Simulation summary

Formula; Space group; Case; Method; Remark; Result; measured
trigonal ordered Sn0.2Si0.8C; P3m1; -; PBEsol; -; volume per atom 11 Å3/atom; -
InGaSSe2; Cc; -; optB88-vdW; -; volume per atom 26 Å3/atom; -
cubic ordered Ta0.25Nb0.75NiGa; P-43m; -; rSCAN; doubtful: it includes the strain energy of another functional's geometry; heat of formation -0.4 eV atom⁻¹; -
CuAu-ordered AgInS2; -; -; PBEsol; -; min. optical phonon freq. at Γ (imag. as negative) 38.12 cm^-1; -
trigonal KNaSnF6; P312; -; PBEsol; -; static dielectric constant κ 5; -
cubic CoMn; Pm-3m; -; LDA; -; "density of electronic states g(E) within roughly 0.4 eV on either side of the Fermi level 0.992 states/eV per atom; spin polarization around the Fermi energy 66.13 %; largest atomic spin magnetic moment 2.609 Bohr magnetons"; -
cubic Zn4OTe3; P-43m; -1.5% biaxial strain in the (001) plane; PBEsol; without LO-TO splitting; highest-frequency Γ mode without LO–TO splitting 346 cm^-1; -
Sr3OTe2; P-3m1; -; SevenNet-l3i5 (machine-learned potential); -; heat of formation -1.9 eV atom⁻¹; -
Y2SeS2; C2/c; -; r2SCAN; -; "volumetric mass density 3.917 g/cm^3; average nearest-neighbor distance 2.736 angstrom; lattice parameter along the a axis 7.144 angstrom; unit-cell parameter b 11.77 angstrom; lattice parameter c 6.927 angstrom; angle β between the conventional lattice vectors a and c 110.8 °"; -
monoclinic HgBiOS; C2; -; AM05; -; calculated bandgap 1.7 eV; -
La2NiPdMn2Ge4; C222; -; PBEsol+DMFT; -; "maximum PM-phase persistent d-shell moment 3.151 Bohr magnetons; highest instantaneous on-site magnetic moment of the d electrons 3.386 Bohr magnetons"; -
monoclinic ordered V5In0.5Ga0.5; C2/m; -; LDA; doubtful: it includes the strain energy of another functional's geometry; mixing energy relative to V5In and V5Ga in the Cmmm structure 10.18 meV/atom; -
orthorhombic CsAuSe; Cmcm; -; r2SCAN; -; "lattice parameter along the a axis 7.244 angstrom; unit-cell parameter b 8.704 angstrom; lattice parameter c 7.020 angstrom; volumetric mass density 6.135 g/cm^3; average nearest-neighbor distance 2.843 angstrom"; a = 7.165, b = 8.625, c = 6.862 Å (diffraction, on the paper's own axes)
tetragonal LaSc2Zn; P4mm; -; PET-OMat-S (machine-learned potential); -; "Hill shear modulus 22.31 GPa; Young's modulus (Voigt–Reuss–Hill average) 57.87 GPa; elastic stiffness c11 70.76 GPa; elastic stiffness c12 28.81 GPa; elastic stiffness c13 42.04 GPa; elastic stiffness c33 59.55 GPa"; -
orthorhombic Sc2Co4BCSi2; Amm2; -; r2SCAN; -; "lattice parameter along the a axis 5.066 angstrom; unit-cell parameter b 5.062 angstrom; lattice parameter c 8.827 angstrom; volumetric mass density 5.937 g/cm^3; average nearest-neighbor distance 2.183 angstrom"; -
rhombohedral LiAuH2; R-3m; +1.5% uniaxial strain along [0001]; mBEEF; -; volume per atom 11 Å3/atom; -
VMo3; Immm; -; PET-MAD-S 1.6 (machine-learned potential); -; "Hill shear modulus 92.25 GPa; Young's modulus (Voigt–Reuss–Hill average) 237.5 GPa; νH 0.287; vL (polycrystal) 5.755 km s⁻¹; transverse acoustic velocity vT in polycrystalline form 3.144 km s⁻¹; Debye temperature derived from elastic moduli 422.6 K"; -
orthorhombic MgSn2P2; Cmc2_1; -; r2SCAN; -; calculated minimum direct band gap 0.667 eV; -
monoclinic InNbO4; P2/c; -; LDA; -; calculated minimum direct band gap 3.296 eV; -
tetragonal BeCdGe2P4; I-4; -; MS0; -; volume per atom 20 Å3/atom; -
Cs2MgH4; I4/mmm; +1.6% uniaxial strain along [100], other dimensions held; AM05; -; min. optical phonon freq. at Γ (imag. as negative) 59.12 cm^-1; -
tetragonal ordered AlP0.25As0.75; I-42m; -; r2SCAN; -; "lattice parameter along the a axis 5.625 angstrom; lattice parameter c 11.25 angstrom; volumetric mass density 3.395 g/cm^3; average nearest-neighbor distance 2.410 angstrom"; -
Mn2AlB2 MAB phase; -; +3% biaxial strain in the (001) plane; MACE-MPA-0 (machine-learned potential); -; min. optical phonon freq. at Γ (imag. as negative) 177.7 cm^-1; -
tetragonal Sr4AsBiO; I4mm; -; optPBE-vdW; -; heat of formation -1.7 eV atom⁻¹; -
tetragonal HgHf2Ti; P4/mmm; -; LDA; without LO-TO splitting; highest-frequency Γ mode without LO–TO splitting 257 cm^-1; -
LiHfPtTl; F-43m; -; DD-RSH-CAM; -; calculated minimum direct band gap 1.944 eV; -
tetragonal NbAuAl2; P4/mmm; -1% biaxial strain in the (100) plane; r2SCAN; without LO-TO splitting; highest-frequency Γ mode without LO–TO splitting 340 cm^-1; -
Pd2B; Pnnm; -3.6% biaxial strain in the (100) plane, other dimensions held; PET-MAD-S 1.6 (machine-learned potential); without LO-TO splitting; highest-frequency Γ mode without LO–TO splitting 651 cm^-1; -
trigonal TaGeAs; P3_212; -; HSE12s; -; calculated bandgap 0.0 eV; -
hexagonal YVB4; P6/mmm; -; LDA; -; heat of formation -0.7 eV atom⁻¹; -
trigonal VHfS3Se; P3m1; -; MGGAC; -; magnetic moment per atom 0.2 μB/atom; -
tetragonal PoAlGaSe4; I-4; -; PBEsol; -; Debye temperature derived from elastic moduli 209.4 K; -